Task: estimate the r2SCAN meta-GGA result for Mo₂VRbO₈ [P3̄m1].
Answer: cell volume per atom 17.3 Å³ per atom

Task: estimate the r2SCAN+rVV10 result for Rb2PdI5Br [P4212].
Answer: cell volume per atom 37.0 Å³ per atom

Task: estimate the r2SCAN+rVV10 result for calcium monophosphide [P6̄2m].
Answer: cell volume per atom 23.9 Å³ per atom

Task: estimate the r2SCANh result for NbYCa₂O₆ [R3̄].
Answer: cell volume per atom 13.7 Å³ per atom

Task: estimate the DFT (PBE) result for Pt₈V [I4/mmm].
Answer: cell volume per atom 15.3 Å³ per atom

Task: estimate the HSE06 hybrid DFT result for PtPbF₆ [R3̄].
Answer: cell volume per atom 13.7 Å³ per atom

Q: What does r2SCAN meta-GGA give for Pb₄Cs₃O₆ [R3]?
A: The cell volume per atom is 29.9 Å³ per atom.

Task: estimate the r2SCAN meta-GGA result for Cs2TlBiF6 [Fm-3m].
Answer: cell volume per atom 23.5 Å³ per atom
In the lab, it shows a volume of 23.01 Å³/atom (diffraction).

Task: estimate the r2SCAN+rVV10 result for Fe₂CuNaSe₄ [Cm].
Answer: cell volume per atom 23.9 Å³ per atom

Task: estimate the DFT (PBE) result for SiB₂O₄F₂ [I4̄2d].
Answer: cell volume per atom 29.2 Å³ per atom

Q: What does DFT (PBE) give for Hf₆O₉N₂ [P1]?
A: The cell volume per atom is 12.5 Å³ per atom.

Task: estimate the r2SCAN+rVV10 result for NbTiCl₈ [C2].
Answer: cell volume per atom 24.2 Å³ per atom

Task: estimate the r2SCAN meta-GGA result for PtHgF₆ [R3̄].
Answer: cell volume per atom 14.1 Å³ per atom

Task: estimate the r2SCAN+rVV10 result for AgLiTe [P4/nmm].
Answer: cell volume per atom 23.3 Å³ per atom

Q: What does r2SCAN+U give for WPbCa₂O₆ [C2/c]?
A: The cell volume per atom is 14.5 Å³ per atom.

Q: What does DFT (PBE) give for LuIr3B [Pm-3m]?
A: The cell volume per atom is 14.8 Å³ per atom.